Calculated properties

Rb6InAlO6 (space group Cm) was studied in LDA (remark: doubtful: it includes the strain energy of another functional's geometry), where its formation energy equals -1.9 eV/atom.
Within SevenNet-0 (machine-learned potential), Sr₃MgSi₈ (space group No. 155) (remark: doubtful: it relaxed to a cell whose proportions differ from the given one's by over 8%) is found to have a lowest optical phonon at the zone centre (negative if imaginary) of -65.20 cm⁻¹.
Within PBE, Zn₄SnSiO₈ (space group No. 82) (remark: doubtful: it includes the strain energy of another functional's geometry) is found to have a formation energy of -1.7 eV/atom.
Within HSE06, AlTaO₄ (space group No. 1) (remark: doubtful: it includes the strain energy of another functional's geometry) is found to have an energy relative to the Cmc21 order of -150.2 meV/atom.
Within r²SCAN+rVV10, NbReS₄ (space group No. 187) (at 6 GPa) is found to have a density of states within about 0.2 eV of the Fermi level of 0.698 states/eV per atom.
Within LDA, HfO2 (space group P42/nmc) (at 9 GPa) is found to have a volume of 10 Å³/atom. As measured, HfO2 (P21/c) at ambient pressure has a volume of 11.53 Å³/atom (diffraction).
Cd3MgS4 (space group Cmmm) was studied in PBEsol (remark: doubtful: the gap is so narrow that the bands may be crossed or inverted), where its calculated band gap equals 0.1 eV.
Within AM05, vacancy-ordered double perovskite Cs₂SnCl₆ is found to have a volume of 34 Å³/atom. Experiment gives Cs2SnCl6 (Fm-3m) a volume of 30.77 Å³/atom (diffraction).
ordered Sn₀.₂Si₀.₈C (space group No. 156) was studied in PET-OMat-S (machine-learned potential), where its volume equals 12 Å³/atom.
Li₇Mg (space group No. 187) (+1.6% biaxial strain in the (0001) plane) was studied in MACE-MPA-0 (machine-learned potential), where its volume equals 21 Å³/atom.
TiSi (space group No. 65) (-3% uniaxial strain along [001]) was studied in r²SCAN+rVV10, where its density of states within about 0.2 eV of the Fermi level equals 0.525 states/eV per atom, its energy relative to the unstrained cell equals 8.969 meV/atom and its uniaxial stress, positive in tension equals -6.282 GPa.
Within PBE, ordered Mg₀.₅Hg₀.₅Te (space group No. 156) (remark: doubtful: the gap is so narrow that the bands may be inverted) is found to have a hole mass (harmonic mean over directions) of 0.105 m_e.